First-principles data

compound & symmetry & case & theory & remark & result & measured \\
\hline
NiFe$_5$ & P4/mmm & -3% uniaxial strain along [001] & r²SCAN & not the ground state & lowest zone-centre optic mode frequency (negative when imaginary) 70.91 cm^-1 & - \\
AgLi$_3$Br$_2$ & I4/mmm & - & r2SCANh & - & computed minimum direct band gap 0.800 eV & - \\
Ge$_7$STe$_6$ & R$\bar{3}$m & - & SevenNet-0 (machine-learned potential) & - & V/N 26.1 A^3/atom & - \\
Ni$_2$W$_3$Ta & Fmm2 & - & LDA & doubtful: it includes the strain energy of another functional's geometry & formation energy per atom -0.02 eV/atom & - \\
SbGaTe$_3$ & P2$_1$/m & - & LDA & - & formation energy per atom -0.11 eV/atom & - \\
In$_4$CuNi & P4/mmm & on the lattice of NiAuIn4 & r²SCAN & without LO-TO splitting & top zone-centre optical mode 165 cm^-1 & - \\
CdCu$_2$SiSe$_4$ & Pmn2$_1$ & +2% uniaxial strain along [100], other dimensions held & HSE & - & mean distance to the closest neighbouring atom 2.382 Å; shortest Si–X distance (X in the first shell) 2.298 Å; d$_{max}$ from Si to its first coordination shell 2.304 Å & - \\
SnPbNa$_2$Cl$_6$ & R3 & - & HSE & - & V/N 29.5 A^3/atom & - \\
ZnHg$_2$BeTe$_4$ & R3m & -1.2% biaxial strain in the (10-10) plane & GGA-PBEsol & - & lowest zone-centre optic mode frequency (negative when imaginary) 16.29 cm^-1 & - \\
NiHfGe$_2$ & P4/nmm & - & HSE & - & computed energy gap 0.00 eV & - \\
TiNa$_2$F$_6$ & P$\bar{3}$1m & - & r2SCAN+D3(BJ)-ATM & - & V/N 12.6 A^3/atom & TiNa2F6 (P-3m1): volume = 13.93 Å³/atom (diffraction) \\
ordered SnS$_{0.4}$Se$_{0.4}$Te$_{0.2}$ & R3m & -2.4% biaxial strain in the (10-10) plane & PET-OMat-S (machine-learned potential) & - & elastic strain energy 1.571 meV per atom; mean biaxial stress (tension positive) -0.904 GPa & - \\